Simulation summary

## Ba5ZnCd5 [Amm2, orthorhombic], +2% biaxial strain in the (001) plane
DFT-PBEsol results
volume: 34.1 A^3/atom

## CsScS2 [P6_3/mmc, hexagonal]
hybrid DFT (HSE06) results
effective mass of electrons: 0.52 m_0

## Mo2Ag2CoAl3 [P4mm, tetragonal]
hybrid DFT (HSE06) results
remark: doubtful; without LO-TO splitting
ω_max(Γ): 371 cm⁻¹

## Pb2SiC [R3m, rhombohedral], at 0.5 GPa
DFT (r2SCAN) results
volume: 21.6 A^3/atom

## Ta2CoAl3 [R-3m, rhombohedral]
EAM (force field) results
remark: doubtful: it relaxed to a cell whose proportions differ from the given one's by over 8%
volume: 16.0 A^3/atom

## TaSe2 [Fmm2], +1% biaxial strain in the (010) plane
HSE06+D3(BJ) results
volume: 21.1 A^3/atom
measured: unstrained TaSe2 (P63/mmc): volume = 21.75 Å³/atom (diffraction)

## In2PAs [Pm], +1.6% biaxial strain in the (001) plane
DFT-PBEsol results
energy relative to the unstrained structure: 4.559 meV per atom
average in-plane stress (σ_xx + σ_yy)/2 (tensile > 0): 1.746 GPa

## Cd8Mg2SeSTe8 [P1, triclinic], at 6 GPa
DFT-PBEsol results
volume: 28.7 A^3/atom

## Rb2MnBr4 [Fmmm], -1% uniaxial strain along [001]
DFT (r2SCAN) results
unit-cell parameter a: 7.557 angstrom
length of lattice vector b: 7.565 angstrom
c-axis length: 16.82 angstrom
density ρ: 3.768 g/cm³
average nearest-neighbor distance ⟨d_NN⟩: 2.874 angstrom
minimum first-shell distance around Br: 2.659 angstrom

## La2CrCu3P4 [P-4m2]
MACE-MPA-0 (machine-learned potential) results
enthalpy of formation: -0.67 eV/atom

## NiCu [P3m1, trigonal], at 4 GPa
DFT-PBEsol results
unit-cell parameter a: 2.460 angstrom
c-axis length: 8.102 angstrom
density ρ: 9.561 g/cm³
average nearest-neighbor distance ⟨d_NN⟩: 2.444 angstrom
minimum first-shell distance around Ni: 2.427 angstrom
longest Ni–neighbour distance in the first coordination sphere: 2.479 angstrom

## CsNa2As [Fm-3m]
evGW0@r2SCAN results
calculated smallest valence-to-conduction band gap at the same k-point: 1.774 eV

## ScHfZrTi5 [Amm2, orthorhombic]
DFT (r2SCAN) results
unit-cell parameter a: 4.775 angstrom
length of lattice vector b: 6.148 angstrom
c-axis length: 10.61 angstrom
density ρ: 5.907 g/cm³
average nearest-neighbor distance ⟨d_NN⟩: 2.947 angstrom

## Cd2Fe3Ge [R-3m, rhombohedral]
PET-OMat-S (machine-learned potential) results
remark: without LO-TO splitting
ω_max(Γ): 291 cm⁻¹

## D019 Ni3Sn, +3% uniaxial strain along [11-20], other dimensions held
DFT (r2SCAN) results
density of states within about 0.2 eV of the Fermi energy: 0.620 states/eV per atom
energy relative to the unstrained structure: 9.107 meV per atom
σ (uniaxial, tension positive): 7.607 GPa

## Co3Ni4 [I4/mmm, tetragonal]
r2SCAN-L results
magnetic moment: 1.08 μB per atom